DFT results

formula; symmetry; system; experimental value; method; remark; highest phonon wavenumber at q = 0 (without LO–TO splitting) [cm-1]
Pt6Ge2Si; P-6; -; -; PET-OMat-S (machine-learned potential); without LO-TO splitting; 349
Al3As2Sb; Imm2; +1% uniaxial strain along [010]; -; MACE-MPA-0 (machine-learned potential); without LO-TO splitting; 322
wurtzite AlN; P63mc; +2% uniaxial strain along [0001]; AlN (F-43m): highest zone-centre phonon 646 cm⁻¹ (film, infrared spectroscopic ellipsometry); PBEsol; without LO-TO splitting; 695
SrAg2O2; I4_1/amd; -; -; PBEsol; without LO-TO splitting; 544
hafnium(IV) carbide; Fm-3m; on the lattice of NbC; -; SCAN; without LO-TO splitting; 507
cubic trilithium antimonide; -; on the lattice of Li3Bi; -; PBE+D3; without LO-TO splitting; 319
CaRu2PAs; I4mm; -; -; MACE-MPA-0 (machine-learned potential); without LO-TO splitting; 309
Hf2WNb2N5; Immm; -; -; SevenNet-0 (machine-learned potential); without LO-TO splitting; 616
ordered MgTe0.25Se0.75; P-43m; -; -; PET-OMat-S (machine-learned potential); without LO-TO splitting; 300
PbB2VO6; R-3; -; -; MACE-MPA-0 (machine-learned potential); without LO-TO splitting; 1082
ordered W0.5Mo0.5O3; P4/mmm; at 6 GPa; -; PET-OMat-S (machine-learned potential); without LO-TO splitting; 993
ZrPtS2Se2; -; 2D sheet; -; GFN1-xTB (tight binding); "doubtful: this method may have relaxed the cell to another structure than the given one; without LO-TO splitting"; 318
BiOBr; P4/nmm; on the lattice of BiOCl; -; PBE+D3(BJ); without LO-TO splitting; 454
SnSrTi2O6; P4/mmm; -; -; PBEsol; without LO-TO splitting; 793
indium monoarsenide; -; +2.25% biaxial strain in the (110) plane; unstrained InAs (zincblende, F-43m): highest zone-centre phonon 217.4 cm⁻¹ (300 K, polarized micro-Raman); PBEsol+D3(BJ)-ATM; without LO-TO splitting; 210
SnSi2O6; C2; -1.5% uniaxial strain along [100]; -; PET-MAD-S 1.6 (machine-learned potential); without LO-TO splitting; 1067
Cd2AsCl; P3m1; -; -; PBEsol; without LO-TO splitting; 221
EuZn3; Fm-3m; -; -; PET-OMat-S (machine-learned potential); without LO-TO splitting; 154
AgInPCl; P3m1; +4.5% biaxial strain in the (10-10) plane, other dimensions held; -; PBE; without LO-TO splitting; 306
Ge3CO8; Cmmm; -; -; SevenNet-l3i5 (machine-learned potential); "doubtful: it relaxed to a cell whose proportions differ from the given one's by over 8%; without LO-TO splitting"; 848
zinc-blende iron mononitride; F-43m; -1.2% biaxial strain in the (001) plane; -; PBEsol; without LO-TO splitting; 670
GeSiO4; Cmmm; +3% uniaxial strain along [010]; -; rigid-ion Morse (force field); without LO-TO splitting; 980
Ti2CN; P4/mmm; -; -; SevenNet-0 (machine-learned potential); without LO-TO splitting; 542
quartz-type germanium(IV) oxide; -; -; highest zone-centre phonon 960 cm⁻¹ (Raman); PBEsol; without LO-TO splitting; 903